First-principles data

Q: What does HSE give for monoclinic Pd-In-Ga-Al compound Pd₄InGaAl₄ (C2/m) (uniaxial [001] strain of -3%)?
A: The mean atomic volume is 16.5 A^3/atom.

Task: estimate the SCAN+rVV10 result for La3Ga2 (I4/mmm) (+3% biaxial strain in the (001) plane).
Answer: mean density of states in a window of roughly ±0.2 eV centred on E_F 1.184 states/eV per atom and half-trace of the in-plane stress tensor (compression negative) 0.717 GPa

Q: What does N12 give for tetragonal Rb₄OCl₂ (I4/mmm)?
A: The mean atomic volume is 34.8 A^3/atom.

Task: estimate the PBEsol+DMFT result for rhombohedral Fe-Ru-In compound FeRu₂In (R3̄m).
Answer: theoretical band gap 0.00 eV

Task: estimate the GGA-PBEsol result for InGa3N3As (Cm) (+3% biaxial strain in the (010) plane, other dimensions held).
Answer: min. optical phonon freq. at Γ (imag. as negative) 74.99 1/cm

Q: What does MACE-MPA-0 (machine-learned potential) give for orthorhombic Ti-W-Co-Cu compound TiWCoCu (Pmmm) (uniaxial [001] strain of +1%) (remark: without LO-TO splitting)?
A: The highest phonon wavenumber at q = 0 (without LO–TO splitting) is 262 1/cm.

Task: estimate the PET-OMat-S (machine-learned potential) result for cubic Fe-Cu-In compound FeCu₄In (F4̄3m) (remark: not the ground state).
Answer: bulk modulus 111 GPa

Task: estimate the HSE result for Mn4TlAl (Cmmm).
Answer: min. optical phonon freq. at Γ (imag. as negative) -75.11 1/cm

Task: estimate the PET-MAD-S 1.6+D3(BJ) (machine-learned potential) result for BiSF (Pnma).
Answer: enthalpy of formation -1.49 eV atom⁻¹

Task: estimate the HSE result for rhombohedral copper aluminum tin oxide (CuAlSn₂O₆) (R3) (under an applied pressure of 4 GPa).
Answer: mean atomic volume 10.6 A^3/atom

Q: What does OFR2 give for orthorhombic W-Mo compound WMo₂ (Cmme)?
A: The mean density of states in a window of roughly ±0.2 eV centred on E_F is 0.566 states/eV per atom.

Task: estimate the HSE result for tetragonal lithium cadmium gallium oxide (LiCd₂GaO₄) (I4̄2m) (fixed LiZn₂GaO₄ cell).
Answer: theoretical band gap 2.59 eV

Task: estimate the r²SCAN result for BaO2 (Fm-3m).
Answer: mean atomic volume 19.6 A^3/atom
Experiment gives BaO2 (I4/mmm) a volume of 16.52 Å³/atom (diffraction).

Q: What does GGA-PBEsol give for monoclinic Ga₂Se₃ (-0.8% equibiaxial strain in (001)) (remark: doubtful)?
A: The orientationally averaged electronic relative permittivity ε_r,∞ is 8.655 and the orientationally averaged refractive index in the long-wavelength limit is 2.942.
In experiments on unstrained Ga2Se3 (F-43m), the refractive index is 2.7 (Wemple-DiDomenico fit to the index from reflectance below the gap). In experiments on unstrained Ga2Se3 (phase not stated), the electronic permittivity is 8.9.

Task: estimate the GGA-PBEsol result for rhombohedral cadmium hafnium oxide (CdHfO₃) (R3̄).
Answer: min. optical phonon freq. at Γ (imag. as negative) 102.4 1/cm

Task: estimate the GGA-PBEsol result for monoclinic Mg₂Hg₄Se₅S (Cm) (+1.5% equibiaxial strain in (100)).
Answer: mean atomic volume 27.6 A^3/atom

Task: estimate the HSE result for rhombohedral silver rhodium sulfide (AgRhS₂) (R3̄m).
Answer: mean atomic volume 19.3 A^3/atom

Q: What does PET-OMAD-S (machine-learned potential) give for tetragonal Ti₂MoCN₂ (I4/mmm)?
A: The C44 is 118.9 GPa, the polycrystalline Poisson's ratio ν (Hill average) is 0.253, the polycrystalline longitudinal sound velocity is 8.401 km/s, the polycrystalline transverse sound velocity is 4.831 km/s and the elastic-constant Debye temperature T_D is 750.3 K.

Q: What does r²SCAN give for monoclinic Mg-Pd-Ag-Au compound Mg₃Pd₆Ag₂Au (C2/m) (+0.8% equibiaxial strain in (001))?
A: The largest Ag–ligand distance in the first coordination shell is 2.949 angstrom and the (001) out-of-plane strain is -0.597 %.

Task: estimate the GGA-PBEsol result for tetragonal Ca-La-Cu compound CaLa₂Cu (P4/mmm).
Answer: mean atomic volume 30.9 A^3/atom

Q: What does r²SCAN give for cubic molybdenum zinc silicide (Mo₆ZnSi) (Pm3̄)?
A: The electron-phonon coupling strength λ is 0.409 and the 300 K electron mean free path is 6.020 nm.

Q: What does vdW-DF-cx give for rhombohedral ordered Mg₀.₃₇₅Cd₀.₆₂₅S (R3m)?
A: The mean atomic volume is 24.5 A^3/atom.

Q: What does PBE0 give for 1T-HfSe₂ (uniaxial [112̄0] strain of -0.8%)?
A: The theoretical band gap is 1.87 eV.
In experiments on unstrained HfSe2 (CdI2 type, P-3m1), the band gap is 1.13 eV (indirect, optical absorption).

Q: What does r²SCAN+rVV10+SOC give for rhombohedral sodium yttrium indium bromide (NaYIn₂Br₆) (R3)?
A: The mean atomic volume is 33.2 A^3/atom.